{"formula": "TiPbO2S", "sg": "P4/mmm, #123", "xc": "LDA", "mean atomic volume [Å³ per atom]": 14.7}
{"formula": "PdRh", "sg": "P4/mmm, #123", "case": "uniaxial [110] strain of -3.6%", "xc": "PBEsol", "theoretical energy gap [eV]": 0.00}
{"formula": "CrSeTe", "sg": "P3m1, #156", "case": "+2.25% shear, axes [0001] and [11-20]", "xc": "rev-vdW-DF2", "nearest-neighbor distance averaged over all atoms [angstrom]": 2.542, "shortest Te–neighbor distance in the first coordination shell [angstrom]": 2.713, "maximum first-shell bond length around tellurium [angstrom]": 2.722}
{"formula": "ordered ZnSe0.5S0.5", "sg": "P3m1, #156", "case": "uniaxial [11-20] strain of -2%", "xc": "PBEsol", "mean transverse strain ε_trans [%]": 0.577}
{"formula": "α-Si3N4", "sg": "P31c", "case": "+2% biaxial strain in the (0001) plane", "xc": "r2SCAN0", "theoretical smallest valence-to-conduction band gap at the same k-point [eV]": 6.919, "experimental value": "unstrained Si3N4 (P31c): optical gap 5.6 eV (powder, diffuse reflectance edge)"}
{"formula": "GaZn4CdOs2", "sg": "R-3m, #166", "xc": "PBE", "mean atomic volume [Å³ per atom]": 15.1}
{"formula": "Li6Hf2O7", "sg": "C2/c", "case": "+2.4% uniaxial strain along [100]", "xc": "PBE", "mean atomic volume [Å³ per atom]": 10.5}
{"formula": "HgZnCd2Mg2Te6", "sg": "C2, #5", "xc": "LDA", "mean atomic volume [Å³ per atom]": 31.7}
{"formula": "InYN2", "sg": "P4/mmm, #123", "xc": "LDA", "remark": "doubtful", "DOS near E_F (about ±0.2 eV) [states/eV per atom]": 0.030}
{"formula": "ordered Ge0.5Si2.5N4", "sg": "Pm, #6", "case": "(100)-plane biaxial strain: -2.25%, cell clamped out of plane", "xc": "MACE-MPA-0 (machine-learned potential)", "strain energy E_s [meV/atom]": 20.06, "mean in-plane stress (negative in compression) [GPa]": -13.79}
{"formula": "indium fluoride", "sg": "Fm-3m, #225", "xc": "r2SCAN", "density [g/cm3]": 7.298, "nearest-neighbor distance averaged over all atoms [angstrom]": 2.333, "a [angstrom]": 5.388, "average distance from the In site to its 8 nearest neighbors [angstrom]": 2.333, "experimental value": "InF3 (hexagonal, R-3c): density 4.39 g/cm³ (298 K)"}
{"formula": "PdCo2Fe3", "sg": "P-3m1, #164", "xc": "r2SCAN", "DOS near E_F (about ±0.2 eV) [states/eV per atom]": 0.982, "electron spin polarization in an energy window around E_F [%]": -73.55, "maximum local spin moment [μB]": 3.116}
{"formula": "perovskite KZnF3", "sg": "Pm-3m", "xc": "PBE", "remark": "doubtful", "directionally averaged hole effective mass (harmonic mean) [mₑ]": 1.276}
{"formula": "InAgNa4H8", "sg": "Cmmm, #65", "xc": "PET-OMAD-S (machine-learned potential)", "remark": "without LO-TO splitting", "maximum zone-center phonon frequency (no LO-TO splitting) [1/cm]": 1716}
{"formula": "Bi4MnScCa2", "sg": "P-4m2, #115", "xc": "PBEsol", "density [g/cm3]": 7.636, "nearest-neighbor distance averaged over all atoms [angstrom]": 3.078, "a [angstrom]": 4.478, "lattice constant c [angstrom]": 11.02, "average distance from the Sc site to its 8 nearest neighbors [angstrom]": 3.029}
{"formula": "cubic thallium(I) iodide", "xc": "LDA", "formation enthalpy [eV per atom]": -0.81, "experimental value": "TlI (II, Cmcm): formation enthalpy -124 kJ/mol (298 K)"}
{"formula": "FeCoNi", "sg": "Imm2", "case": "-2% uniaxial strain along [100]", "xc": "PBEsol", "net spin moment [μB/atom]": 1.56, "experimental value": "unstrained Fe0.3333Co0.3333Ni0.3333 (alloy, Fm-3m): saturation moment per atom 1.7 μB (5 K, SQUID magnetometry)"}
{"formula": "InB3N4", "sg": "P-43m", "xc": "PBEsol", "a [angstrom]": 3.994, "density [g/cm3]": 5.297, "nearest-neighbor distance averaged over all atoms [angstrom]": 1.703}
{"formula": "Nb3WO8", "sg": "C2/m", "case": "-2.25% biaxial strain in the (001) plane", "xc": "PBEsol", "mean atomic volume [Å³ per atom]": 11.2}
{"formula": "anti-ThCr2Si2-type BiEr2O2", "xc": "PBEsol", "net spin moment [μB/atom]": 1.13}
{"formula": "AgLiCSe3", "sg": "Cc, #9", "case": "at 6 GPa", "xc": "PBEsol", "mean atomic volume [Å³ per atom]": 18.0}
{"formula": "ordered In0.2Ga0.8N", "sg": "R3m, #160", "case": "(0001)-plane biaxial strain: +3%, cell clamped out of plane", "xc": "LDA", "directionally averaged hole effective mass (harmonic mean) [mₑ]": 0.357, "mean in-plane stress (negative in compression) [GPa]": 11.70}
{"formula": "CrHfC2", "sg": "R-3m, #166", "xc": "LDA", "theoretical energy gap [eV]": 0.00}
{"formula": "wurtzite magnesium oxide", "sg": "P6_3mc, #186", "case": "biaxially strained by +1% in the (11-20) plane", "xc": "GW (G0W0 from PBE)", "theoretical smallest valence-to-conduction band gap at the same k-point [eV]": 5.645, "experimental value": "unstrained MgO (Fm-3m): band gap 7.7 eV (approximate)"}